Computed values

| formula | space group | case | measured | method | result |
|---|---|---|---|---|---|
| Hf3Ta2NbC6 | No. 2 | B_C (next to 3 Hf, 2 Nb and 1 Ta), 1 in 12 | - | DFT (r2SCAN) | lattice constant a 3.220 Å; lattice constant b 5.596 Å; lattice constant c 8.518 Å; mean distance from the doped site to its 6 nearest neighbours 2.293 Å; change in volume per atom 0.776 % |
| B2 PdAl | - | Pt_Al, 3.7% Pt | - | DFT (r2SCAN) | lattice constant a 3.054 Å; mean distance from the doped site to its 8 nearest neighbours 2.835 Å; change in volume per atom 0.271 % |
| ScZr5Ru4 | No. 123 | Hf_Zr (site 3 of 3), 1 in 20 | - | DFT (r2SCAN) | lattice constant a 3.268 Å; lattice constant c 17.29 Å; mean distance from the doped site to its 8 nearest neighbours 2.818 Å; change in volume per atom -0.122 % |
| Cs2GeSb2 | C2/c | Sn substituting for Ge, 1 in 6 | - | DFT (r2SCAN) | lattice constant a 10.86 Å; lattice constant b 15.48 Å; lattice constant c 7.276 Å; mean distance from the doped site to its 4 nearest neighbours 2.839 Å; change in volume per atom 1.252 % |
| KO3I | No. 11 | - | density 3.89 g/cm³ (monoclinic) | DFT (PBEsol) | lattice constant a 4.318 Å; lattice constant b 6.370 Å; lattice constant c 7.186 Å; density 3.759 g/cm³; mean distance to the nearest neighbour 2.020 Å; β of the conventional cell 106.9 ° |
| Cu3Ga3Se2Te4 | No. 5 | Cd_Cu (site 1 of 3), 1 in 6 | - | DFT (r2SCAN) | lattice constant a 36.24 Å; lattice constant b 5.966 Å; lattice constant c 5.955 Å; mean distance from the doped site to its 4 nearest neighbours 2.740 Å; change in volume per atom 4.265 % |
| karrooite (MgTi2O5) | Cmcm | Se substituting for O (next to 1 Mg and 3 Ti), 1 in 30 | - | hybrid DFT (HSE06) | lattice constant a 3.812 Å; lattice constant b 9.766 Å; lattice constant c 10.00 Å; mean distance from the doped site to its 4 nearest neighbours 2.452 Å; change in volume per atom 3.219 % |
| GdCu2In | No. 225 | - | a = 6.664 Å (polycrystal, 298 K, powder X-ray diffraction) | DFT (PBEsol) | lattice constant a 6.572 Å; density 9.342 g/cm³; mean distance to the nearest neighbour 2.846 Å; shortest distance between two atoms 2.846 Å |
| orthorhombic Cu2CdGeS4 | - | Au_Cd, 12.5% Au | - | DFT (r2SCAN) | lattice constant a 7.684 Å; lattice constant b 6.523 Å; lattice constant c 6.292 Å; mean distance from the doped site to its 4 nearest neighbours 2.507 Å; change in volume per atom -0.411 % |
| Hf4AlC3 | No. 194 | N_C (site 1 of 2), 16.7% N | - | DFT (r2SCAN) | lattice constant a 3.269 Å; lattice constant c 24.89 Å; mean distance from the doped site to its 6 nearest neighbours 2.318 Å; change in volume per atom -1.173 % |
| orthorhombic perovskite YInO3 | - | Ga_In, 25% Ga | - | hybrid DFT (HSE06) | lattice constant a 5.722 Å; lattice constant b 8.030 Å; lattice constant c 5.400 Å; mean distance from the doped site to its 6 nearest neighbours 2.022 Å; change in volume per atom -3.652 % |
| Ta2W2O11 | No. 166 | - | - | r2SCAN+D3(BJ) | lattice constant a 5.645 Å; lattice constant c 25.18 Å |